When C18H18O6Zn (C2) is measured, the volume is 9.98 Å³/atom (299 K, diffraction). At the r2SCAN+rVV10 level, C18H18O6Zn (space group #5) shows a volume of 9 Å³ per atom. According to DFT-r2SCAN, intermetallic LaCoSn2 (space group #62) has a volume of 24 Å³ per atom. Measurements on DyGa3 (Pm-3m) find a volume of 19.48 Å³/atom (diffraction). According to DFT-r2SCAN, DyGa3 (space group P63/mmc) has a volume of 19 Å³ per atom. At the DFT-r2SCAN level, intermetallic Rh3Zn2Sn (space group #123) shows a volume of 14 Å³ per atom. At the r2SCAN+rVV10 level, MnONH (space group #160) shows a volume of 9 Å³ per atom. According to r2SCAN+rVV10, Hf2AsS2 (space group R-3m) has a volume of 21 Å³ per atom. At the DFT-r2SCAN level, the neodymium copper oxide Nd4Cu2O7 (space group #12) shows a volume of 15 Å³ per atom. At the r2SCAN+rVV10 level, C14H19N3 (space group #4) shows a volume of 8 Å³ per atom.